Calculated properties

Crystal  Symmetry  Case  Method  Result  measured
RhAl  Pm-3m  on the lattice of NiAl  LDA  bulk modulus B0 375 GPa  -
WGeO4  Pnna  -1% biaxial strain in the (010) plane  r2SCAN  calculated E_gap 1.26 eV  -
TiTaNb2N4  P2/m  at 2.5 GPa  PET-OMAD-S (machine-learned potential)  volume per atom 10.1 Å³ per atom  -
tungsten molybdenum oxide WMoO6  P4/mmm  at p = 5 GPa  PBE+U  calculated minimum direct band gap 0.494 eV  -
intermetallic MnFeCo6  P4/mmm  -  PET-OMat-S (machine-learned potential)  elastic tensor component C44 126.1 GPa; VRH Poisson's ratio 0.156; longitudinal sound speed in the polycrystalline material 4.803 km/s; transverse acoustic velocity vT in polycrystalline form 3.065 km/s; Debye temperature from elastic constants 451.5 K  -
ZnGeN2  P3m1  on the lattice of ZnSiN2  CHGNet 0.3.0 (machine-learned potential)  bulk modulus B0 232 GPa  -
potassium cadmium antimonide KCdSb  P4/nmm  -2% biaxial strain parallel to (001)  PBEsol  lattice parameter a 4.681 angstrom; c-axis length 8.322 angstrom; crystallographic density Dx 4.978 g/cc; mean nearest-neighbor separation 3.116 angstrom; shortest Sb–X distance (X in the first shell) 2.933 angstrom; longest Sb–neighbour distance in the first coordination sphere 2.933 angstrom  unstrained KCdSb (tetragonal, P4/nmm): a = 4.778, c = 8.277 Å (powder XRD)
SnGe2Se3  P4/mmm  -  MACE-MPA-0 (machine-learned potential)  volume per atom 24.3 Å³ per atom  -
In2BSb3  I-4m2  -  PET-OMAD-S (machine-learned potential)  elastic tensor component C44 27.73 GPa  -
strontium titanium tin oxide Sr2TiSnO6  P4/mmm  -  PBE0  calculated E_gap 4.08 eV  -
Sc2PBr  P4/mmm  at p = 4 GPa  RPBE  volume per atom 18.5 Å³ per atom  -
cesium lutetium titanium oxide CsLuTi2O6  Amm2  -  AM05  hole effective mass (harmonic mean over directions) 1.596 m_e  -
magnesium zinc oxide Mg3ZnO4  Imm2  under uniaxial strain of +2% in the [100] direction  PBE  volume per atom 11.5 Å³ per atom  -
cubic PbTiO3  -  lattice parameters set to BaTiO3 values  LDA  calculated minimum direct band gap 1.615 eV  -
PdPt3O3Te  Pm  -  PBEsol  average nearest-neighbor distance at the 4-coordinate O site 2.122 angstrom  -
tetragonal LiInO2  -  at p = 5 GPa  PBEsol+D3(BJ)  volume per atom 10.3 Å³ per atom  -